Calculated properties

Task: estimate the DFT-PBEsol result for Na2HgO2 (I4/mmm) (-0.5% axial strain in the [100] direction) (remark: without LO-TO splitting).
Answer: top zone-centre optical mode 621 1/cm

Q: What does r2SCAN+D3(BJ) give for BiHBr2 (P63/mmc) (remark: without LO-TO splitting)?
A: The top zone-centre optical mode is 787 1/cm.

Q: What does DFT-r2SCAN give for AgF2 (P21/c) (remark: without LO-TO splitting)?
A: The top zone-centre optical mode is 476 1/cm.

Task: estimate the PET-OMAD-S (machine-learned potential) result for HfZr3Hg2 (P4mm) (remark: without LO-TO splitting).
Answer: top zone-centre optical mode 193 1/cm

Q: What does DFT-r2SCAN give for AgNi2AlO4 (I-42m) (with the lattice vectors of AgZn2AlO4) (remark: doubtful: the run may have ended in a false, metastable or unconverged electronic or spin state; without LO-TO splitting)?
A: The top zone-centre optical mode is 695 1/cm.

Q: What does PET-OMAD-S (machine-learned potential) give for SrMg5P4 (P-3m1) (remark: without LO-TO splitting)?
A: The top zone-centre optical mode is 343 1/cm.

Q: What does DFT-r2SCAN give for FrCsPb2F6 (Fm-3m) (remark: without LO-TO splitting)?
A: The top zone-centre optical mode is 426 1/cm.

Q: What does DFT-PBEsol give for Pt3In4 (Cmmm) (remark: without LO-TO splitting)?
A: The top zone-centre optical mode is 185 1/cm.

Task: estimate the rVV10 result for BaPbI (R-3m) (uniaxial strain ∥ [11-20]: +3%, transverse dimensions constant) (remark: without LO-TO splitting).
Answer: top zone-centre optical mode 109 1/cm

Q: What does DFT-r2SCAN give for Ag5In (C2/m) (remark: without LO-TO splitting)?
A: The top zone-centre optical mode is 159 1/cm.

Q: What does optB88-vdW give for wurtzite CdTe (P63mc) (-0.5% axial strain in the [0001] direction) (remark: without LO-TO splitting)?
A: The top zone-centre optical mode is 139 1/cm.
Measurements on unstrained CdTe (F-43m) find a highest zone-centre phonon of 141 cm⁻¹ (Raman scattering).

Q: What does BEEF-vdW give for AgTaCl6 (R-3) (+1.5% (0001) biaxial strain, out-of-plane dimension fixed) (remark: without LO-TO splitting)?
A: The top zone-centre optical mode is 354 1/cm.

Task: estimate the DFT-r2SCAN result for Ge2CN4 (Aea2) (remark: without LO-TO splitting).
Answer: top zone-centre optical mode 2258 1/cm

Q: What does DFT-HSE06 give for ZrTiAg (I4mm) (-2% axial strain in the [100] direction) (remark: without LO-TO splitting)?
A: The top zone-centre optical mode is 258 1/cm.

Task: estimate the HISS result for TaRuNiZn (F-43m) (remark: without LO-TO splitting).
Answer: top zone-centre optical mode 217 1/cm

Q: What does DFT-HSE06 give for InGa3PSb3 (Pmm2) (remark: without LO-TO splitting)?
A: The top zone-centre optical mode is 316 1/cm.